Computed values

formula; space group; system; method; remark; result; measured
Zn3SeTe2; I-4m2, no. 119; -; PBEsol+D3; -; enthalpy of formation -0.4 eV per atom; -
Al2In4P3Sb3; P3m1, no. 156; -1.6% strain applied along the [11-20] axis; r2SCAN+D3(BJ); -; "strain-induced change in total energy 1.592 meV/atom; applied uniaxial stress (σ > 0 for tension) -1.257 GPa"; -
NbO (niobium(II) oxide); Pm-3m, no. 221; uniaxial strain ∥ [111]: +1%, transverse dimensions constant; PET-OMat-S (machine-learned potential); without LO-TO splitting; maximum zone-center phonon frequency (no LO-TO splitting) 483 1/cm; -
Bi2Mg3CaN6; P1, no. 1; -; LDA; -; m_e* 0.17 m0; -
B4P3N; Imm2, no. 44; under biaxial strain of +3% in the (010) plane, other dimensions fixed; DD-RSH-CAM; -; theoretical E_g (direct) 1.256 eV; -
SrO2 (strontium dioxide); Cmcm, no. 63; +2.25% strain applied along the [001] axis; PBEsol; -; volume per atom 17 Å³ per atom; unstrained SrO2 (I4/mmm): volume 13.76 Å³/atom (diffraction)
BiSbOS2; P4/nmm; +3% biaxial strain in the (001) plane; r2SCAN+D3(BJ); -; "cell parameter a 4.007 angstrom; c 13.42 angstrom; ρ 6.333 g/cm³; mean nearest-neighbour distance 2.464 angstrom; minimum distance from O to its nearest neighbors 2.352 angstrom; distance from O to its farthest first-shell neighbor 2.352 angstrom"; -
Cd2Cs2OSe2; C2/m, no. 12; -; DD-PBE0; -; theoretical band gap E_g 3.0 eV; -
Tl2ZnGeS4; I-42m; on the lattice of Tl2CdGeS4; PBEsol; -; lowest optical-branch frequency at the BZ center (negative for an imaginary mode) 11.21 1/cm; -
Ga5SbAs4; I-4, no. 82; -; PBEsol; -; "elastic tensor component C33 102.9 GPa; elastic tensor component C44 51.06 GPa; Voigt-Reuss-Hill Poisson ratio ν_VRH 0.244; empirically estimated Vickers hardness 6.076 GPa; speed of sound (longitudinal, polycrystalline) 4.694 km/s; transverse elastic wave velocity in the polycrystal 2.733 km/s"; -
TlNaS; P3m1, no. 156; -; PBEsol; -; compression modulus 17 GPa; -
ZrRh2Li; P4/mmm; -; r2SCAN; -; "density of states N(E) averaged over approximately E_F ± 0.2 eV 0.434 states/eV per atom; ⟨v_F⟩ 5.332 10⁵ m/s"; -
Nb2AlC; Cm; -; r2SCAN; -; "density of states N(E) averaged over approximately E_F ± 0.4 eV 0.333 states/eV per atom; ω_max(Γ) of the simulation cell 648.6 1/cm"; -
HfIn2CdO6; R3, no. 146; using the CdIn2GeO6 cell parameters; r2SCAN; without LO-TO splitting; maximum zone-center phonon frequency (no LO-TO splitting) 711 1/cm; -
IrNaK2F6; Fm-3m, no. 225; -; WC; doubtful: it includes the strain energy of another functional's geometry; enthalpy of formation -2.3 eV per atom; -
PtSeTe; C2/m; +0.75% shear strain between [010] and [001]; HSE06+D3(BJ); -; theoretical band gap E_g 0.0 eV; -